DFT results

Mg₇Sn₈GeF₄₈ [R3̄, #148] was studied in HSE06, where its theoretical E_gap equals 4.64 eV.
Within r²SCAN, Mg₁₆Zr₇SbO₃₂ [P2/m, #10] is found to have a theoretical E_gap of 1.54 eV.
Li₈HgSn₁₁Br₃₂ [C2/m, #12] was studied in HSEsol, where its theoretical E_gap equals 2.77 eV.
Mn₂Pt₆B [Fm3̄m, #225] was studied in r²SCAN, where its theoretical E_gap equals 0.00 eV.
Within r2SCAN+rVV10, GeSbO₃(AsO₄) [P2₁, #4] is found to have a theoretical E_gap of 3.01 eV.
AgHg₂GaSe₄ [I4̄, #82] was studied in HSE06, where its theoretical E_gap equals 0.48 eV.
Within HSE06, BaAg2SiSe4 [P3121] is found to have a theoretical E_gap of 2.16 eV. As measured, BaAg2SiSe4 (tetragonal, I-42m) has a band gap of 1.83 eV.
Within HSE06, Rb₂MgZn₂Si₂H₁₀ [C2/m, #12] is found to have a theoretical E_gap of 2.82 eV.
RbCa23BiZr3O32 [Fmm2] was studied in r2SCAN0, where its theoretical E_gap equals 5.20 eV.
Within DD-r2SCANH with spin-orbit coupling, Cu3POSe3 [Cm] is found to have a theoretical E_gap of 1.21 eV.
Ru₄Ga₃As₃ [C222, #21] was studied in r2SCAN+rVV10, where its theoretical E_gap equals 0.40 eV.
Hf(BH₄)₂F₂ [I4̄, #82] was studied in HSE06, where its theoretical E_gap equals 4.43 eV.
Within HSE06+D3, GaSn3I5BrCl3 [P-3] is found to have a theoretical E_gap of 2.59 eV.
Within HSE06, SiTe₂ [P2₁/c, #14] is found to have a theoretical E_gap of 1.53 eV.
Within HSE06 with spin-orbit coupling, chalcopyrite AgAlTe₂ is found to have a theoretical E_gap of 1.91 eV. In the lab, AgAlTe2 (I-42d) shows a band gap of 2.27 eV.
rock-salt BaO [Fm3̄m, #225] was studied in HSE06, where its theoretical E_gap equals 3.32 eV. In experiments on it, the band gap is 4.0 eV (rocksalt).
Within r²SCAN, Ba4Al6O12(O2) [Fmm2] is found to have a theoretical E_gap of 3.17 eV.
Within HSE06, TaO₂ [I4₁/a, #88] is found to have a theoretical E_gap of 1.36 eV. In the lab, TaO2 (P42/mnm) shows a band gap of 0.3 eV (film, spectroscopic ellipsometry).
TlPbCdBr₅ [P2₁/c, #14] was studied in r2SCAN+rVV10, where its theoretical E_gap equals 2.70 eV.
NaBaInS₃ [Cmcm, #63] was studied in r2SCAN+rVV10, where its theoretical E_gap equals 1.27 eV.
BaTh₅N₆ [C2/m, #12] was studied in r²SCAN, where its theoretical E_gap equals 0.00 eV.
Ta3Si [I-4] was studied in r²SCAN, where its theoretical E_gap equals 0.00 eV. In the lab, Ta3Si (A15, Pm-3n) shows a band gap of 0 eV (a metal, no gap).
MnFeCr₁₀N₁₂ [P4mm, #99] was studied in HSE06, where its theoretical E_gap equals 0.00 eV.
LaV15F48 [R-3] was studied in HSE06, where its theoretical E_gap equals 2.95 eV.